{"formula": "Sr2(OH)3F", "sg": "P21", "xc": "r²SCAN+rVV10", "mass per unit volume [g/cm3]": 3.91, "cohesive energy (E_coh) [eV/atom]": 4.62}
{"formula": "TiMn2Ni4Al", "sg": "P4/mmm, No. 123", "xc": "DFT-r2SCAN", "E_form [eV/atom]": -0.39}
{"formula": "Zn3In2S6", "sg": "P3m1, No. 156", "xc": "r²SCAN+rVV10", "E_form [eV/atom]": -0.81}
{"formula": "(PBr3)(P4O9)", "sg": "R3m, No. 160", "xc": "r²SCAN+D4", "net magnetic moment μ [μB per atom]": 0.00}
{"formula": "Ba5Pb11F32", "sg": "I4/mmm, No. 139", "xc": "PBE0", "calculated band gap [eV]": 6.47}
{"formula": "ZnAl2Sb2Te", "sg": "Imm2, No. 44", "xc": "HSEsol", "calculated band gap [eV]": 1.99}
{"formula": "Si3B2C3S2", "sg": "P3m1, No. 156", "xc": "r²SCAN+rVV10", "net magnetic moment μ [μB per atom]": 0.00}
{"formula": "ilmenite sodium antimonate", "xc": "DFT-PBE", "mass per unit volume [g/cm3]": 4.69, "energy relative to the most stable decomposition products [meV per atom]": -107, "cohesive energy (E_coh) [eV/atom]": 4.22, "lab value": "density = 4.82 g/cm³ (brizziite, specific gravity)"}
{"formula": "L12 LaPd3", "sg": "Pm-3m, No. 221", "xc": "DFT-r2SCAN", "average volume per atom [Å³/atom]": 18.5, "lab value": "volume = 18.98 Å³/atom (diffraction)"}
{"formula": "Li4Eu3GeAs2", "sg": "R-3m, No. 166", "xc": "r²SCAN+rVV10", "mass per unit volume [g/cm3]": 5.63, "energy relative to the most stable decomposition products [meV per atom]": 29, "cohesive energy (E_coh) [eV/atom]": 3.28, "total DOS at the Fermi energy [per eV per atom]": 0.19}
{"formula": "NdCuO2", "sg": "R-3m, No. 166", "xc": "DFT-HSE06", "remark": "4f levels left out", "calculated band gap [eV]": 3.83, "lab value": "optical gap = 3.14 eV (powder)"}
{"formula": "CaAuZn2Al4", "sg": "P4/mmm, No. 123", "xc": "DFT-r2SCAN", "mass per unit volume [g/cm3]": 5.25, "energy relative to the most stable decomposition products [meV per atom]": 23, "cohesive energy (E_coh) [eV/atom]": 3.22, "total DOS at the Fermi energy [per eV per atom]": 0.30}
{"formula": "SrCa(SO4)2", "sg": "Amm2, No. 38", "case": "start: r²SCAN", "xc": "G0W0@r²SCAN", "minimum direct G0W0 band gap (r2SCAN starting point) [eV]": 9.88, "energy of the minimum direct gap above E_g in r²SCAN-based G₀W₀ [eV]": 0.41}
{"formula": "Ni5PtZn2", "sg": "I4/mmm", "xc": "DFT-r2SCAN", "incompressibility [GPa]": 197}
{"formula": "C14 Laves phase TiFe2", "case": "double counting: fixed, kelvin: 600", "xc": "PBEsol+DMFT at 600 K with a fixed double counting", "smaller of the magnetic-ion shares of the valence and conduction band edge states in DMFT, taken as 0 when no gap exists or a wide band sets it [%]": 0.0}
{"formula": "Zr2NiAl3", "sg": "P6_3/mmc, No. 194", "xc": "DFT-r2SCAN", "E_form [eV/atom]": -0.63}
{"formula": "W5Sb2S11Br2", "sg": "P1, No. 1", "xc": "DFT-PBE", "average volume per atom [Å³/atom]": 30.9}
{"formula": "BaNiC2", "sg": "P4/mmm, No. 123", "xc": "r²SCAN+rVV10", "E_form [eV/atom]": -0.10}
{"formula": "BaCo2Ga3Al6", "sg": "P6/mmm, No. 191", "xc": "DFT-r2SCAN", "mass per unit volume [g/cm3]": 4.90, "cohesive energy (E_coh) [eV/atom]": 3.84, "total DOS at the Fermi energy [per eV per atom]": 0.14}
{"formula": "Rb2MgNiBr6", "sg": "P-3m1, No. 164", "xc": "r²SCAN+rVV10", "net magnetic moment μ [μB per atom]": 0.00}
{"formula": "AgMn2InTe4", "sg": "I-42m, No. 121", "xc": "DFT-HSE06", "calculated band gap [eV]": 2.11}
{"formula": "BiAl(BO3)2", "sg": "R-3", "xc": "DFT-r2SCAN", "net magnetic moment μ [μB per atom]": 0.00}
{"formula": "Ni5Si2Te8", "sg": "R-3m, No. 166", "xc": "DFT-r2SCAN", "calculated band gap [eV]": 0.00}
{"formula": "TiCoB", "sg": "P-62m, No. 189", "case": "compare: mixture", "xc": "RPBE", "V_RPBE [Å³/atom]": 10.48, "E_form (GGA-RPBE) [eV/atom]": -0.685}